Calculated properties

At the HSE06 hybrid DFT level, Ge<sub>2</sub>PN<sub>3</sub> [P2<sub>1</sub>] shows a calculated band gap of 1.39 eV.

According to DD-r2SCANH, rock-salt SrO (+1.6% biaxial strain parallel to (001), zero out-of-plane strain) has a calculated band gap of 6.04 eV. Measurements on unstrained SrO (Fm-3m) find a band gap of 5.8 eV.

According to HSE06 hybrid DFT, InGa2Al2N5 [Imm2] has a calculated band gap of 3.03 eV.

According to OFR2, intermetallic MnNi<sub>5</sub> [Cmmm] has a calculated band gap of 0.00 eV.

According to B3PW91, CuHgTlTe<sub>3</sub> (copper mercury thallium telluride) [Cm] (remark: doubtful: the k-mesh, or the interpolation on it, may be too coarse) has a calculated band gap of 0.20 eV.

At the HSE06 hybrid DFT level, SiGe [P3m1] (at 1.5 GPa) shows a calculated band gap of 1.00 eV. As measured, Si0.5Ge0.5 (alloy, amorphous) has an optical gap of 1.43 eV (film, hydrogenated a-Si,Ge:H, about 50 at.% Ge, magnetron sputtered, Tauc plot).

At the GW (G0W0@HSE06) level, ordered Ga<sub>0.25</sub>Al<sub>0.75</sub>N [Amm2] shows a calculated band gap of 4.94 eV. When Ga0.25Al0.75N (alloy, P63mc) is measured, the band gap is 5.2 eV (film, doped, 295 K, photoluminescence).

At the HISS level, intermetallic Zr<sub>2</sub>Ti<sub>3</sub>Ir [R-3m] shows a calculated band gap of 0.00 eV.